DFT results

Formula; Space group; Case; experiment; Method; Volume [Å^3/atom]
trigonal S; P3_221, no. 154; +1.5% uniaxial strain parallel to [0001]; unstrained S (Fddd): volume 25.32 Å³/atom (diffraction); PET-OMat-S+D3(BJ) (machine-learned potential); 24
tetragonal CaIrCoSi2; I-4m2, no. 119; -; -; PBEsol; 16